Simulation summary

Crystal  Symmetry  Case  Theory  Remark  Result  measured
NaH5P2O6  Cc  -  DFT (r2SCAN)  -  energy of formation -1.56 eV per atom  -
FeAl (iron monoaluminide)  #123  -  the RPA on formation and cohesion (on r²SCAN's orbitals)  -  cohesive energy by the RPA 3.98 eV per atom; formation energy by the RPA -0.258 eV per atom  FeAl (Pm-3m): formation enthalpy = -50 kJ/mol (thermochemical measurement)
Sc3InS6  #146  -  r²SCAN+rVV10  -  net moment 0.00 μB per atom  -
MnFe3Si4  #146  double counting: fixed, bands: r2scan, kelvin: 600  r²SCAN+DMFT at 600 K with a fixed double counting, paramagnetic  -  paramagnet's gap by DMFT 0.0 eV  -
sulvanite-type copper tantalum selenide  #215  -  r²SCAN+rVV10  -  net moment 0.00 μB per atom  -
Na2MgGeTe4  I-42m  -  hybrid DFT (HSE06)  -  calculated band gap 0.95 eV  -
Al2SnO5  Cmcm  -  hybrid DFT (HSE06)  -  calculated least direct gap 5.22 eV  -
Mn2FeSbO6  #146  -  r²SCAN+U  -  shear modulus 63 GPa; Young's modulus 168 GPa  -
SrIn2Bi2  #194  nonmagnetic calculation  r²SCAN+rVV10  -  density 6.86 g/cm³; cohesive energy 2.93 eV/atom; states at Fermi level 0.027 per eV per atom  -
AgAlS2 (silver aluminum sulfide)  #156  -  hybrid DFT (HSE06)  -  calculated band gap 2.85 eV  AgAlS2 (I-42d): band gap = 3.13 eV (single crystal, room-temperature gap)
1T-ZrSe2  P-3m1  (0001) surface  r²SCAN+rVV10  -  ionization potential 5.96 eV  ZrSe2 (P-3m1): ionisation energy = 6.12 eV (single crystal, (001) face, photoemission)
Dy3CoO6  #36  -  r²SCAN+U  4f moments left out  largest atomic moment 2.78 μB; magnetisation 0.35 T; lead of parallel spins over the best other order 1 meV per magnetic atom  -
LaIn3S6  #11  -  r²SCAN+rVV10  -  volume 22.3 Å³ per atom  -
PbTe2  #140  -  r²SCAN+rVV10  -  bulk modulus 44 GPa  -
(111)-oriented Ta4Mn3Os surface  #47  nonmagnetic calculation  DFT (r2SCAN)  -  surface energy 3.25 J/m²  -
CdPuO4  #65  -  DFT (r2SCAN)  -  bulk modulus 127 GPa  -
NaNi4As12  Im-3  -  DFT (r2SCAN)  -  net moment 0.00 μB per atom  -
CoGa2O4 (cobalt gallate)  #227  start: r²SCAN  DFT (r²SCAN)  -  band gap of the r2SCAN run from which G0W0 starts 1.68 eV  -
BaCaMgP2  #36  -  DFT (r2SCAN)  -  bulk modulus 47 GPa  -
Mn5SiC  #63  -  DFT (r2SCAN)  -  shear modulus 97 GPa; Young's modulus 235 GPa  -
Ba2MnTeO6  #225  -  hybrid DFT (HSE06)  -  volume 13.9 Å³ per atom  volume = 13.91 Å³/atom (diffraction)
PuCo2B2  #139  -  DFT (r2SCAN)  -  calculated band gap 0.00 eV  -
RhCd4  #229  -  DFT (r2SCAN)  -  net moment 0.00 μB per atom  -
MgZr2O5  #15  -  hybrid DFT (HSE06)  -  calculated least direct gap 6.06 eV  -
(20-1)-oriented Ga2Se5 surface  #5  -  DFT (r2SCAN)  -  ionization potential 5.51 eV  -
Cu2In2Se3S  C2  -  DD-RSH-CAM with spin-orbit coupling  -  calculated band gap 1.16 eV  CuInS0.5Se1.5 (alloy, I-42d): band gap = 1.0 eV (film, spray pyrolysis)
Al2SnO4  #40  -  r²SCAN+rVV10  -  volume 13.8 Å³ per atom  -
(100)-oriented CaHg8 surface  #139  -  DFT (r2SCAN)  -  surface energy 0.35 J/m²  -
TmMn4Si2  #136  -  DFT (r2SCAN)  4f moments left out  largest atomic moment 3.33 μB; magnetisation 0.00 T; size of the spin polarisation at Fermi level 0.00 %; lead of parallel spins over the best other order -219 meV per magnetic atom  -
Zr8N5  #115  -  the RPA on formation and cohesion (on r²SCAN's orbitals)  from hcp Zr  formation energy by the RPA -1.44 eV per atom  -
MnFe4Al3  #123  -  DFT (r2SCAN)  the magnetic order is undecided  largest atomic moment 3.56 μB; magnetisation 0.44 T; size of the spin polarisation at Fermi level 19 %; lead of parallel spins over the best other order -61 meV per magnetic atom  -
SnI2Cl2  C2/c  (11-2) surface  r²SCAN+rVV10  perhaps lowered by a distortion  surface energy 0.10 J/m²  -